- ordered MoS<sub>1.5</sub>Te<sub>0.5</sub> (P2/m, #10), nanosheet, 2 layers thick: r2SCAN+D3(BJ) cleavage energy 0.5 J/m²
- Nb<sub>5</sub>Ta<sub>7</sub> (Cmmm, #65), Mo incorporated on the Nb sublattice (site 3 of 3), 1 out of 10: PET-MAD-S 1.6 (machine-learned potential) energy of substitution -0.3 eV
- Nb<sub>6</sub>TaC<sub>3</sub>N<sub>4</sub> (Cm, #8), neutral Ta-on-Nb antisite defect (site 6 of 6), 42-atom cell, μ<sub>i</sub> = μ<sub>i</sub>(pure element): HSE06 (remark: doubtful: it includes the strain energy of another functional's geometry) energy of formation -0.1 eV
- Al<sub>6</sub>WTa (Cmmm, #65): EAM (force field) cell volume per atom 17 A^3/atom
- Zr6GeBi2 (P-62m), (10-10) surface, 6.6 Å film: r2SCAN specific surface energy 1.3 J/m²
- InCu<sub>3</sub>(100) surface (I4/mmm, #139), 7.6 Å thick: PBEsol calculated band gap 0.0 eV
- InCrHf<sub>2</sub> (P4/mmm, #123), neutral Cr vacancy defect, 32-atom cell, μ<sub>i</sub> = μ<sub>i</sub>(pure element): r2SCAN energy of formation 0.9 eV
- InAlSe2 (P-1), (110) surface, 14.1 Å film: r2SCAN (remark: doubtful: it includes the strain energy of another functional's geometry) specific surface energy 0.4 J/m²
- ordered Zr<sub>0.5</sub>Ti<sub>0.5</sub>Fe(110) surface (P4/mmm, #123), 4.3 Å thick: PBEsol specific surface energy 2.2 J/m²
- triclinic Ba4Cu4TeSSe4 (P-1): r2SCAN calculated band gap 1.2 eV
- Ba2AuSb (Fm-3m), (110) surface, 14.3 Å film: r2SCAN EA 2.5 eV
- Cu<sub>3</sub>AgCa<sub>2</sub>P<sub>4</sub> (P-4m2, #115): LDA reflectivity at 589 nm 43.56 %, index of refraction n for 589 nm light 3.401, index of refraction n for 193 nm light 1.504, optical extinction coefficient at a wavelength of 193 nm 1.865
- NbF<sub>4</sub> (niobium(IV) fluoride) (I4/mmm, #139), nanosheet, number of layers: 1: rVV10 cleavage energy 0.4 J/m²
- AgPt<sub>5</sub>Ca<sub>6</sub>(010) surface (Cmmm, #65), 22.0 Å thick: HISS workfunction 2.9 eV
- PtCaP(110) surface (Pmc2<sub>1</sub>, #26), 7.7 Å thick: rev-vdW-DF2 (remark: doubtful: it includes the strain energy of another functional's geometry) specific surface energy 1.5 J/m²
- ordered Ta<sub>2.5</sub>Nb<sub>0.5</sub>Cd<sub>2</sub> (Cmmm, #65): PET-MAD-S 1.6 (machine-learned potential) E<sub>form</sub> 0.1 eV per atom
- BiSc<sub>5</sub>(100) surface (Cmmm, #65), 8.9 Å thick: HSEsol+SOC (remark: doubtful: it includes the strain energy of another functional's geometry) specific surface energy 1.1 J/m²
- ordered CaS<sub>0.8</sub>Se<sub>0.2</sub>(010) surface (C2/m, #12), 8.0 Å thick: HSE12s EA 1.9 eV
- Ba<sub>5</sub>B<sub>4</sub>O<sub>10</sub>F<sub>2</sub> (C2/c, #15), Ge incorporated on the B sublattice (site 2 of 2), 1 out of 8: v2-sregTM net magnetic moment of the simulation cell (spin only) 1.014 μB, largest atomic spin magnetic moment 0.268 μB
- Zr3S2Te4 (P3m1): HSE06+D3(BJ) E<sub>form</sub> -1.3 eV per atom
- Pd<sub>2</sub>Mg<sub>4</sub>Ca (P4<sub>2</sub>/mnm, #136): MACE-MPA-0 (machine-learned potential) cell volume per atom 22 A^3/atom
- CaGe2P2 (R-3m), sheet, 1 layer: rVV10 EA 3.7 eV
- MnCo4Al5 (P4/mmm), (101) surface, 11.1 Å film: r2SCAN (remark: doubtful) specific surface energy 2.5 J/m²
- delafossite AgAlO2 (R-3m): HSE06 cell volume per atom 11 A^3/atom [expt.: AgAlO2 (P63/mmc): volume = 11.09 Å³/atom (diffraction)]
- Ga<sub>3</sub>Ti<sub>2</sub>(100) surface (P4/m, #83), 9.3 Å thick: PBEsol workfunction 4.1 eV
- A15 SnMo<sub>3</sub>, Ge incorporated on the Mo sublattice, 1 out of 24: r2SCAN+D3(BJ)-ATM energy of substitution 1.6 eV
- Bi<sub>2</sub>AuK<sub>5</sub> (R-3m, #166), Rb incorporated on the K sublattice (next to 6 Bi and 8 K), 1 out of 20: PBEsol+D3(BJ) (remark: doubtful: it includes the strain energy of another functional's geometry) energy of substitution -0.1 eV
- Bi<sub>2</sub>O<sub>2</sub>Se (bismuth oxyselenide) (I4/mmm, #139): PBEsol cell volume per atom 18 A^3/atom [expt.: volume = 18.49 Å³/atom (diffraction)]
- Ni<sub>2</sub>PtRu(110) surface (P4/mmm, #123), 7.4 Å thick: PET-OMat-S (machine-learned potential) specific surface energy 2.3 J/m²
- MnNiCu2 (I4/mmm), (100) surface, 3.5 Å film: MACE-MPA-0 (machine-learned potential) specific surface energy 1.6 J/m²
- CdS (cadmium monosulfide) (R3m, #160), (11-20) slab, 8.2 Å thick: PBEsol EA 4.3 eV [expt.: CdS (P63mc): electron affinity = 4.5 eV]
- UPdSb2 (P4/nmm), neutral Pd-on-Sb antisite (4-fold site), 32-atom cell: PBEsol density of states N(E) averaged over approximately E<sub>F</sub> ± 0.4 eV 1.775 states/eV per atom, spin polarization near the Fermi level 1.40 %, net magnetic moment of the simulation cell (spin only) 0.385 μB, largest atomic spin magnetic moment 1.864 μB